Calculated properties

* Ti2CuH2 in I4/mmm: r²SCAN volume per atom 10.1 Å³ per atom
* AgBr5Cl4 in I-4: r2SCAN+rVV10 net spin moment 0.00 μB per atom
* Ta2H7SiAs3O18 in Pc: G0W0 from r2SCAN min. Eg^dir (G0W0, r2SCAN start) 6.57 eV, smallest vertical gap minus band gap by single-shot GW on r2SCAN orbitals 0.00 eV
* Zn2VN3 in Cmc21: HSE06 calculated Eg (direct) 2.52 eV; vs expt.: Zn2VN3 (alloy, P63mc): band gap 2.15 eV (film, optical transmittance edge)
* lutetium chloride in P63/mmc: r2SCAN+D4 ΔEf -2.50 eV atom⁻¹; vs expt.: LuCl3 (γ): formation enthalpy -227.9 kcal/mol, or -2.471 eV/atom (298 K)
* Nb3Re in Fm-3m: PBEsol ΔEf -0.20 eV atom⁻¹
* CuZnGaTe3 in C2221: r²SCAN minimum direct band gap in r2SCAN (starting point of the model) 0.89 eV
* magnesium indium selenide in P21/m: r2SCAN+rVV10 (remark: without LO-TO splitting) ω_max(Γ) 307 cm-1
* SrCaICl3 in P21: r2SCAN+rVV10 largest squared coupling factor of the longitudinal thickness mode 26.6 %, maximum longitudinal piezoelectric coefficient d33 36.8 pC/N, maximum longitudinal piezoelectric stress coefficient 1.20 C/m2, highest e31,f of a substrate-clamped film 0.48 C/m2, maximum longitudinal piezoelectric voltage coefficient 228.6 mV m/N, maximum piezoelectric energy-harvesting FOM (e31,f)²/(ε_0ε_r) 2.4 GPa
* YAu2Al in P63/mmc: PBE calculated band gap Eg 0.00 eV
* RbTlP2Se6 in Imm2: r²SCAN optical permittivity ε_opt 6.44
* Li3TlCl6 in C2/m: r2SCAN, of the electrons alone, at long wavelengths refractive index anisotropy (Δn) 0.090, RI 1.818